Computed values

According to DFT-LDA, Hf4ZrTiSi2O16 (space group P-4m2) has a density ρ of 7.070 g/cm^3, a mean nearest-neighbour (NN) spacing of 1.798 Å, a lattice constant a of 6.617 Å, a lattice parameter c of 6.249 Å and a mean bond length between the Zr site and its 4 nearest neighbours of 1.914 Å.

According to DFT (PBEsol), FeCoPt₂ (space group P4/mmm, #123) has a density ρ of 15.87 g/cm^3, a mean nearest-neighbour (NN) spacing of 2.639 Å, a lattice constant a of 2.670 Å, a lattice parameter c of 7.409 Å and a shortest Pt–X distance (X any atom) of 2.632 Å.

According to r2SCAN meta-GGA, Ga₂AlP₂Sb (space group P3m1, #156) has a density ρ of 4.206 g/cm^3, a mean nearest-neighbour (NN) spacing of 2.406 Å, a lattice constant a of 4.017 Å, a lattice parameter c of 9.893 Å and a mean bond length between the P site and its 4 nearest neighbours of 2.413 Å.

According to r2SCAN meta-GGA, Zr₃GeSn₂ (space group Cm, #8) has a density ρ of 7.360 g/cm^3, a mean nearest-neighbour (NN) spacing of 2.824 Å, a lattice constant a of 10.82 Å, a length of lattice vector b of 4.143 Å, a lattice parameter c of 5.886 Å and a β (conventional cell) of 93.71 °.

According to DFT-LDA, RuFeSe₄ (space group P2/m, #10) has a density ρ of 7.883 g/cm^3, a mean nearest-neighbour (NN) spacing of 2.344 Å, a lattice constant a of 4.767 Å, a length of lattice vector b of 3.615 Å, a lattice parameter c of 5.779 Å and a β (conventional cell) of 90.07 °.

According to r2SCAN meta-GGA, SrPbHf₂O₆ (space group P4/mmm, #123) has a density ρ of 8.931 g/cm^3, a mean nearest-neighbour (NN) spacing of 2.222 Å, a lattice constant a of 4.111 Å, a lattice parameter c of 8.226 Å and a mean bond length between the Hf site and its 6 nearest neighbours of 2.056 Å.

At the rev-vdW-DF2 level, MoSeTe (space group P3m1, #156) (ordering with P3m1 symmetry, 14% of pairs unlike) shows a density ρ of 7.284 g/cm^3, a mean nearest-neighbour (NN) spacing of 2.612 Å, a lattice constant a of 3.425 Å and a lattice parameter c of 27.16 Å.

At the DFT (PBE) level, NbTa₅C₆ (space group P3̄m1, #164) shows a density ρ of 13.20 g/cm^3, a mean nearest-neighbour (NN) spacing of 2.234 Å, a lattice constant a of 3.164 Å, a lattice parameter c of 15.53 Å and a mean bond length between the Nb site and its 6 nearest neighbours of 2.252 Å.

According to DFT (PBE), Hf₃NbN₄ (space group C2/c, #15) has a density ρ of 12.39 g/cm^3, a mean nearest-neighbour (NN) spacing of 2.227 Å, a lattice constant a of 11.03 Å, a length of lattice vector b of 6.417 Å, a lattice parameter c of 5.506 Å and a β (conventional cell) of 109.6 °.

At the DFT (PBEsol) level, Sr₃Hf₂SnO₉ (space group P3̄m1, #164) shows a density ρ of 7.173 g/cm^3, a mean nearest-neighbour (NN) spacing of 2.210 Å, a lattice constant a of 5.775 Å, a lattice parameter c of 7.073 Å and a mean bond length between the Sr site and its 3 nearest neighbours of 2.886 Å.

According to DFT-LDA, ordered Ge₀.₈₇₅Sn₀.₁₂₅ (space group P3m1, #156) has a density ρ of 5.515 g/cm^3, a mean nearest-neighbour (NN) spacing of 2.462 Å, a lattice constant a of 4.045 Å, a lattice parameter c of 13.32 Å and a mean bond length between the Sn site and its 4 nearest neighbours of 2.558 Å.

At the DFT (PBEsol) level, LuScInN₃ (space group Imm2, #44) shows a density ρ of 8.453 g/cm^3, a mean nearest-neighbour (NN) spacing of 2.275 Å, a lattice constant a of 3.279 Å, a length of lattice vector b of 4.636 Å, a lattice parameter c of 9.737 Å and a mean bond length between the Lu site and its 6 nearest neighbours of 2.319 Å.

At the rev-vdW-DF2 level, N₂OCl (space group R3̄m, #166) shows a density ρ of 2.504 g/cm^3, a mean nearest-neighbour (NN) spacing of 1.948 Å, a lattice constant a of 2.928 Å, a lattice parameter c of 42.58 Å and a mean bond length between the Cl site and its 6 nearest neighbours of 2.928 Å.

At the DFT (PBE) level, NbZr3O8 (space group Pmm2) shows a density ρ of 6.015 g/cm^3, a mean nearest-neighbour (NN) spacing of 2.056 Å, a lattice constant a of 3.609 Å, a length of lattice vector b of 7.214 Å, a lattice parameter c of 5.245 Å and a mean bond length between the Nb site and its 4 nearest neighbours of 2.029 Å.

According to DFT (PBEsol), SrPbO₂ (space group Pma2, #28) has a density ρ of 7.807 g/cm^3, a mean nearest-neighbour (NN) spacing of 2.340 Å, a lattice constant a of 5.062 Å, a length of lattice vector b of 5.327 Å, a lattice parameter c of 5.156 Å and a mean bond length between the Sr site and its 6 nearest neighbours of 2.606 Å.

According to DFT (PBEsol), ordered Sn₀.₅Si₀.₅ (space group P2₁, #4) has a density ρ of 5.315 g/cm^3, a mean nearest-neighbour (NN) spacing of 2.549 Å, a lattice constant a of 6.268 Å, a length of lattice vector b of 6.937 Å, a lattice parameter c of 6.329 Å and a β (conventional cell) of 90.02 °.

According to DFT (PBEsol), BeSiCO (space group Pm) has a density ρ of 2.952 g/cm^3 and a mean nearest-neighbour (NN) spacing of 1.744 Å.

According to DFT (PBEsol), BaCaHf₂O₆ (space group Pmm2, #25) has a density ρ of 7.501 g/cm^3, a mean nearest-neighbour (NN) spacing of 2.147 Å, a lattice constant a of 4.098 Å, a length of lattice vector b of 5.801 Å, a lattice parameter c of 5.870 Å and a mean bond length between the Hf site and its 6 nearest neighbours of 2.063 Å.

According to DFT (PBEsol), Hf₂PbSiO₈ (space group I4̄m2, #119) has a density ρ of 8.186 g/cm^3, a mean nearest-neighbour (NN) spacing of 1.879 Å, a lattice constant a of 6.714 Å, a lattice parameter c of 6.483 Å and an average Hf-site bond length (first coordination sphere) of 2.137 Å.

At the DFT (PBEsol) level, bismuth scandate (space group R3m, #160) shows a density ρ of 6.992 g/cm^3, a mean nearest-neighbour (NN) spacing of 2.046 Å, a lattice constant a of 5.800 Å, a lattice parameter c of 7.385 Å and a shortest Bi–X distance (X any atom) of 2.175 Å.

At the DFT (PBEsol) level, ordered Mg₀.₇₅Zn₀.₂₅O (space group Pm3̄m, #221) shows a density ρ of 4.444 g/cm^3, a mean nearest-neighbour (NN) spacing of 2.114 Å, a lattice constant a of 4.228 Å and a mean bond length between the Zn site and its 6 nearest neighbours of 2.114 Å.

Measurements on Ag (Fm-3m) find a density of 10524 kg/m³, or 10.524 g/cm³ (293 K). According to DFT (PBE), silver (space group I4/mmm, #139) has a density ρ of 9.966 g/cm^3, a mean nearest-neighbour (NN) spacing of 2.863 Å, a lattice constant a of 3.397 Å, a lattice parameter c of 3.116 Å and a mean bond length between the Ag site and its 14 nearest neighbours of 3.051 Å.

At the DFT (PBEsol) level, Pb₂HfRuO₆ (space group C2/m, #12) shows a density ρ of 10.20 g/cm^3, a mean nearest-neighbour (NN) spacing of 2.109 Å, a lattice constant a of 9.789 Å, a length of lattice vector b of 5.657 Å, a lattice parameter c of 5.700 Å and a β (conventional cell) of 125.4 °.

According to DFT (PBEsol), Pb₃In₂O₅F₂ (space group I4/mmm, #139) has a density ρ of 8.603 g/cm^3, a mean nearest-neighbour (NN) spacing of 2.265 Å, a lattice constant a of 4.160 Å, a lattice parameter c of 21.62 Å and an average Pb-site bond length (first coordination sphere) of 2.835 Å.

At the DFT (PBEsol) level, Bi₂TiAlO₆ (space group Fm3̄m, #225) shows a density ρ of 8.610 g/cm^3, a mean nearest-neighbour (NN) spacing of 2.062 Å, a lattice constant a of 7.687 Å and a mean bond length between the Bi site and its 12 nearest neighbours of 2.718 Å.

According to DFT (PBEsol), MgCdIn₄O₈ (space group F4̄3m, #216) ([110] axis strained uniaxially by -1%) has a density ρ of 6.427 g/cm^3, a mean nearest-neighbour (NN) spacing of 2.130 Å, a smallest first-neighbour distance of oxygen of 2.062 Å, a distance from oxygen to the furthest atom in its first coordination sphere of 2.212 Å and a mean transverse normal strain of 0.331 %.

At the DFT (PBEsol) level, ordered CuS₀.₆₂₅Se₀.₃₇₅ (space group P3m1, #156) shows a density ρ of 5.249 g/cm^3, a mean nearest-neighbour (NN) spacing of 2.236 Å, a lattice constant a of 3.675 Å, a lattice parameter c of 24.50 Å and a mean bond length between the Cu site and its 4 nearest neighbours of 2.269 Å.

When K2PtC2 (P-3m1) is measured, a = 5.094, c = 5.227 Å (4 K, neutron powder diffraction). According to r2SCAN meta-GGA, K₂PtC₂ (space group P3̄m1, #164) has a density ρ of 4.155 g/cm^3, a mean nearest-neighbour (NN) spacing of 2.105 Å, a lattice constant a of 5.137 Å, a lattice parameter c of 5.198 Å and a mean bond length between the K site and its 9 nearest neighbours of 3.258 Å.

At the DFT (PBEsol) level, AgCu₂Sn (space group P6̄m2, #187) shows a density ρ of 9.057 g/cm^3, a mean nearest-neighbour (NN) spacing of 2.678 Å, a lattice constant a of 3.013 Å, a lattice parameter c of 8.248 Å and a mean bond length between the Sn site and its 12 nearest neighbours of 2.875 Å.

At the DFT (PBEsol) level, CsCd₄P₃ (space group R3̄m, #166) shows a density ρ of 5.546 g/cm^3, a mean nearest-neighbour (NN) spacing of 2.708 Å, a lattice constant a of 4.345 Å, a lattice parameter c of 37.12 Å and a mean bond length between the Cs site and its 12 nearest neighbours of 3.763 Å.

In the lab, SiSCl2 (phase not stated) shows a density of 2.04 g/cm³ (138 K, monoclinic, X-ray density). According to rVV10, SiSCl₂ (space group C2/m, #12) has a density ρ of 2.379 g/cm^3, a mean nearest-neighbour (NN) spacing of 2.144 Å, a lattice constant a of 14.47 Å, a length of lattice vector b of 3.146 Å, a lattice parameter c of 9.024 Å and a β (conventional cell) of 117.1 °.

According to DFT (PBEsol), SnWO₅ (space group Pmc2₁, #26) has a density ρ of 5.516 g/cm^3, a mean nearest-neighbour (NN) spacing of 1.869 Å, a lattice constant a of 3.548 Å, a length of lattice vector b of 5.152 Å, a lattice parameter c of 12.60 Å and a mean bond length between the Sn site and its 5 nearest neighbours of 2.027 Å.